Calculated properties

With r²SCAN-L, we obtain for trigonal dizirconium carbide [No. 164] a density of states within about 0.2 eV of the Fermi energy of 0.672 states/eV per atom.
Calculations on ZrTiZn10 [C2/m] with vdW-DF3-opt1 yield a density of states within about 0.4 eV of the Fermi energy of 0.420 states/eV per atom and an enthalpy of mixing ΔH_mix from the Cmmm end members ZrZn5 and TiZn5 of 6.086 meV/atom.
Calculations on GeS2 [P21] with r2SCAN yield a highest phonon frequency at q = 0 for the cell used in the calculation of 430.1 1/cm.
Calculations on PtNi2Si4 [R-3m] with GFN1-xTB (tight binding) yield a Hill shear modulus of 27.73 GPa, a VRH-averaged elastic modulus E of 75.03 GPa, a C11 of 144.2 GPa, a C12 of 94.35 GPa, a C13 of 48.98 GPa and a C33 of 114.3 GPa.
Calculations on Al3B2As5 [Imm2] (-1.5% biaxial strain in the (100) plane) with HSE06 (remark: without LO-TO splitting) yield a highest Γ-point phonon frequency of 648 1/cm.
With r2SCAN, we obtain for rhombohedral barium hexafluoroplumbate [No. 166] (with the lattice vectors of BaSnF6) (remark: without LO-TO splitting) a highest Γ-point phonon frequency of 552 1/cm.
In the lab, unstrained TiCo2Ga (L2_1, Fm-3m) shows a saturation moment per atom of 0.2 μB. With LDA, we obtain for cubic TiCo2Ga [No. 225] (biaxially strained by +3% in the (001) plane) a magnetic moment per atom of 0.07 μB per atom.
Calculations on Sr2CuAg [P4/mmm] with PET-OMAD-S (machine-learned potential) yield a formation energy of -0.06 eV/atom.
Calculations on rhombohedral La2PtAu [No. 166] with HSE06 yield a Debye temperature from elastic constants of 162.5 K.
Experiment gives unstrained MnTe (P63/mmc) a volume of 26.62 Å³/atom (diffraction). Calculations on MnTe [Cmc21] (+0.8% uniaxial strain along [100]) with PBEsol yield a cell volume per atom of 29.0 Å^3/atom.
Calculations on monoclinic HgIn2Te3Se [No. 8] with AM05 yield an electron effective mass m* of 0.08 m_e.
Calculations on KMg2BO3Br2 [R32] with PBEsol+U yield an electron effective mass m* of 0.44 m_e.
With PBEsol, we obtain for orthorhombic Mg2Cd2HgTe5 [No. 44] (biaxially strained by +1.6% in the (100) plane) a cell volume per atom of 34.5 Å^3/atom.
With r2SCAN, we obtain for orthorhombic PtPdAgMg [No. 47] a ρ(300 K) of 4.5 μΩ cm.
Calculations on NbWTiO9 [P3m1] with PET-OMat-S (machine-learned potential) (remark: without LO-TO splitting) yield a highest Γ-point phonon frequency of 859 1/cm.
With LDA, we obtain for Sn4Ge2Si3C3 [Cm] a density of states within about 0.4 eV of the Fermi energy of 0.202 states/eV per atom.
Calculations on rhombohedral Li2CdZnSb2 [No. 160] with PBEsol yield a minimum optical phonon frequency ω_min at the Γ point (imaginary modes negative) of 31.33 1/cm, a Tr(κL)/3 at 300 K of 3.600 W/m·K, an in-plane (⊥ c) lattice thermal conductivity at 300 K of 3.743 W/m·K, a c-axis lattice thermal conductivity at 300 K of 3.315 W/m·K and an isotopically pure lattice thermal conductivity κ_pure at 300 K, averaged over x, y and z of 3.640 W/m·K.
With r2SCAN, we obtain for rhombohedral CdAl4P4Te [No. 160] (+2% uniaxial strain parallel to [11-20]) a cell volume per atom of 23.0 Å^3/atom.
Calculations on Mg4ZnSSeTe3 [Cm] with MACE-MPA-0 (machine-learned potential) yield a cell volume per atom of 29.7 Å^3/atom.
Calculations on cubic aluminum monotelluride [No. 225] (-1.5% uniaxial strain parallel to [001]) with HSE06 yield a computed E_gap of 0.00 eV.
Calculations on Nb2IrCu [P4/mmm] with r2SCAN yield a cell volume per atom of 15.5 Å^3/atom.
Calculations on tetragonal Be2CdHgS4 [No. 82] with PET-OMat-S+D3(BJ) (machine-learned potential) yield a Hill shear modulus of 33.50 GPa, a VRH-averaged elastic modulus E of 87.66 GPa, a C11 of 112.9 GPa, a C12 of 63.74 GPa, a C13 of 62.03 GPa and a C33 of 89.94 GPa.
With r²SCAN+rVV10, we obtain for tetragonal Y2ScInN4 [No. 123] (remark: doubtful: the gap is so narrow that the bands may be inverted) a reciprocal of the direction-averaged inverse hole effective mass of 0.565 m_e.
Calculations on B3PAsSb [Cm] (+0.8% uniaxial strain along [100]) with r2SCAN yield a cell volume per atom of 14.4 Å^3/atom.